Calculated properties

* Cd3HgTe4 (P-43m), (100) slab: band alignment in G0W0 (on r2SCAN's bands) ionization energy (G0W0) 5.95 eV, electron affinity χ of the lowest-energy surface from G_0W_0 4.73 eV
* Ta3Ir4Al (P4/mmm): r²SCAN mean atomic volume 15.2 Å^3/atom
* AuCu3-type Pt3Nd: LDA mean atomic volume 17.3 Å^3/atom [experiment: volume 16.72 Å³/atom (diffraction)]
* TaIn7Se20 (P1): r2SCAN+rVV10 mass density 5.27 g/cc, formation energy with respect to competing phases 102 meV atom⁻¹, atomization energy per atom 3.32 eV atom⁻¹
* CaTe2O5 (P2_1/c): r²SCAN net magnetization 0.00 Bohr magnetons per atom
* GdOHS (P2_1/m): r²SCAN formation energy per atom -2.23 eV atom⁻¹
* Mg3SeS2 (Cc), (33-1) slab: r2SCAN+rVV10 E_surf 0.72 J m-2
* TbCl2F (C2/c): r²SCAN splitting between the lowest and next conduction bands at the conduction band minimum 0.63 eV, smallest energy separation to the next band among states near the valence band maximum 0.05 eV, m_h* along the lightest direction 0.80 m0, hole effective mass in the heaviest direction 12.06 m0, splitting between the spin-up and spin-down valence band maxima 0.00 eV, splitting between the top two valence bands at the VBM 0.22 eV
* CsPr(CO3)2 (P-1): HSE06 (remark: 4f levels left out) calculated smallest direct band-gap energy E_g,dir 6.56 eV
* SnNiMgO4 (Imma), neutral oxygen monovacancy: r²SCAN M_tot(with vacancy) − M_tot(pristine) 0.00 μB
* inverse spinel dimagnesium titanate (Imma): r²SCAN elongation of the equilibrium morphology 1.05, Wulff shape flatness 1.011, Wulff area ratio A_{hkl}/A_total for the dominant form 39 %, weighted surface energy of the Wulff shape 1.21 J m-2, nanoparticle formation energy (size 5 nm) -3.028 eV atom⁻¹, sphericity Ψ of the equilibrium particle shape 0.88
* double perovskite MgBa2TeO6: HSE06 calculated smallest direct band-gap energy E_g,dir 3.99 eV
* Ga3FeSc (Pm-3m): r²SCAN formation energy per atom -0.40 eV atom⁻¹
* Fe4V (Fmmm), (102) slab: r²SCAN work function φ 3.82 eV
* Pb3O2Br2 (Pnma): HSE06 calculated smallest direct band-gap energy E_g,dir 3.35 eV, calculated energy gap including spin-orbit interaction 3.06 eV
* CuGaTeSe (I212121): DD-r2SCANH with spin-orbit coupling smallest vertical gap relative to the band gap E_g, both from DD-r2SCANH 0.00 eV
* Y2Na2B2TeO10 (P2_1/c): r2SCAN+rVV10 net magnetization 0.00 Bohr magnetons per atom
* calcium yttrium aluminate (CaYAlO4) (R3m): r²SCAN formation energy per atom -3.37 eV atom⁻¹
* red copper oxide (Cu2O) (Pn-3m), silicon substituting for oxygen: r2SCAN, against HSE06's band edges donor CTL below the CB minimum 1.35 eV, acceptor ionization energy 1.59 eV, depth of the deepest CTL from the closest band edge 0.68 eV
* Sc12C5N (C2/m): r²SCAN (remark: the magnetic order is undecided) net magnetization 0.03 Bohr magnetons per atom
* LaY7O12 (C2/c), (011) surface: band alignment in G0W0 (on r2SCAN's bands) IP (G0W0, most stable surface) 7.23 eV, electron affinity χ of the lowest-energy surface from G_0W_0 1.17 eV
* MgZn2Te3 (Imm2), (100) surface: r²SCAN E_surf 0.33 J m-2
* potassium tetratitanate (K2Ti4O9) (C2/m): r²SCAN mass density 3.44 g/cc, formation energy with respect to competing phases 0 meV atom⁻¹, atomization energy per atom 6.18 eV atom⁻¹
* AlHf3O (Cmcm): r2SCAN+rVV10 elongation of the equilibrium morphology 1.05, Wulff shape flatness 1.099, Wulff area ratio A_{hkl}/A_total for the dominant form 29 %, weighted surface energy of the Wulff shape 2.09 J m-2, nanoparticle formation energy (size 5 nm) -1.070 eV atom⁻¹, sphericity Ψ of the equilibrium particle shape 0.95